DFT results

r2SCAN gives InIr2Ce2 in P4/mbm, tetragonal a shear modulus G of 35.8 GPa and a modulus of elasticity of 98 GPa.

r2SCAN gives NaTiO2 in Pmmn a theoretical energy gap of 0.00 eV.

DD-r²SCANH with spin-orbit coupling predicts that LuCsTe2 in R-3m, rhombohedral has a theoretical energy gap of 2.05 eV.

r2SCAN predicts that Co4LiCsAs4 in P4/mmm, tetragonal has a magnetic moment of 0.00 μB per atom.

r²SCAN+U gives VFeSb2O8 in Imm2, orthorhombic a magnetic moment of 0.25 μB per atom.

r²SCAN0 predicts that phenacite (Be2SiO4) has a theoretical direct band gap of 9.22 eV and a ρ_calc of 3.02 g/cm^3. In the lab, Be2SiO4 (R-3) shows a band gap of 8.5 eV (single crystal, 300 K, estimate from VUV reflection and luminescence excitation spectra) and a density of 2.95 g/cm³ (phenakite, single crystal).

r²SCAN+rVV10 gives Y3SbTe3 in R3m a volume of 33.2 Å3/atom.

r2SCAN gives Ni4Mn4As3P in P-43m, cubic a maximum on-site magnetic moment of 3.81 Bohr magnetons, a saturation magnetization of 1.08 T, an abs(P(E_F)) of 92 % and a ferromagnetic stabilization energy relative to the lowest competing magnetic order of 146 meV per magnetic atom.

r2SCAN gives β-TiLi2O3 in C2/c, monoclinic a ρ_calc of 3.46 g/cm^3, a formation energy ΔE_cp relative to the most competing phases of -56 meV atom⁻¹ and a cohesive energy per atom of 5.60 eV per atom. Experimentally, it has a density of 3.42 g/cm³.

HSE06 predicts that LuLiSe2 in P2/m, monoclinic has a theoretical direct band gap of 2.13 eV, a ρ_calc of 6.35 g/cm^3 and a formation energy ΔE_cp relative to the most competing phases of 23 meV atom⁻¹.

PBE predicts that ZrPbTl2S4 in C2/c, monoclinic has a magnetic moment of 0.00 μB per atom.

r²SCAN+rVV10 gives RbNaCu2O4 in P-1 a magnetic moment of 0.00 μB per atom.

PBE gives alpha-quartz SiO2 in P3221 a shear modulus G of 42.4 GPa and a modulus of elasticity of 88 GPa. Measurements on it find a shear modulus of 45 GPa (quartz) and a Young's modulus of 95.6 GPa (single crystal, Hill average of measured single-crystal constants).

r²SCAN+U fit to orders predicts that Mn2In2O7 in Fd-3m has a spin-wave bandwidth (total-energy mapping method) of 44 meV and a spin wave stiffness coefficient from exchange constants fitted to spin configurations of 72 meV Å².

HSE06 gives CdCaO2 in Pmmn, orthorhombic a theoretical direct band gap of 3.67 eV, a ρ_calc of 5.74 g/cm^3 and a formation energy ΔE_cp relative to the most competing phases of 1 meV atom⁻¹. When Cd0.5Ca0.5O (alloy, Fm-3m) is measured, the optical gap is 2.83 eV.

r²SCAN+rVV10 predicts that LiSrMgN2 in P3m1 has a maximum on-site magnetic moment of 0.61 Bohr magnetons, a saturation magnetization of 0.17 T, an abs(P(E_F)) of 100 % and a ferromagnetic stabilization energy relative to the lowest competing magnetic order of 27 meV per magnetic atom.

r2SCAN predicts that MoTaO4 in P-1, triclinic has a volume of 11.5 Å3/atom.

r2SCAN gives Sn3Ca5 in I4/mcm, tetragonal a volume of 30.7 Å3/atom.

PBE gives MnBO3 in C2/c, monoclinic a theoretical direct band gap of 0.61 eV.

r2SCAN predicts that ordered NiGa0.75Al0.25 in R3, rhombohedral has a volume of 12.2 Å3/atom.

r²SCAN+rVV10 gives HfCu2Tl2Te4 in P42/mcm, tetragonal a ρ_calc of 7.77 g/cm^3, a formation energy ΔE_cp relative to the most competing phases of 36 meV atom⁻¹ and a cohesive energy per atom of 3.75 eV per atom.

r²SCAN+rVV10 gives PdCs2F4 in C2/m, monoclinic a bulk elastic modulus of 25 GPa.

r2SCAN predicts that Zr2ThS4 in P2/m, monoclinic has a magnetic moment of 0.00 μB per atom.

r2SCAN predicts that Co16Nb6Ge7 in Fm-3m, cubic has a formation energy of -0.21 eV per atom.

HSE06 predicts that Ba3ThSe7 in Imm2 has a theoretical energy gap of 1.84 eV.

r2SCAN predicts that CrMn3Li2O8 in C2/m, monoclinic has a magnetic moment of 0.50 μB per atom.

r2SCAN predicts that Zr5Al3 in I4/mmm has a formation energy of -0.40 eV per atom. Experimentally, Zr5Al3 (I4/mcm) has a formation enthalpy of -384 kJ/mol (Knudsen effusion).

r²SCAN+U fit to orders, Monte Carlo predicts that FeCoF6 in P2/m, monoclinic has an antiferromagnetic ordering temperature T_N by total-energy mapping of 559 K.

r2SCAN predicts that InNiNa2F7 in Imma, orthorhombic has a ρ_calc of 4.01 g/cm^3, a formation energy ΔE_cp relative to the most competing phases of 14 meV atom⁻¹ and a cohesive energy per atom of 4.14 eV per atom.

r2SCAN gives CoLiSeS in I212121, orthorhombic a magnetic moment of 0.00 μB per atom.

r2SCAN gives P2TeO7 in Cc a volume of 13.5 Å3/atom.

r2SCAN predicts that Pt6GdRbB2 in P6/mmm, hexagonal has a formation energy of -0.54 eV per atom.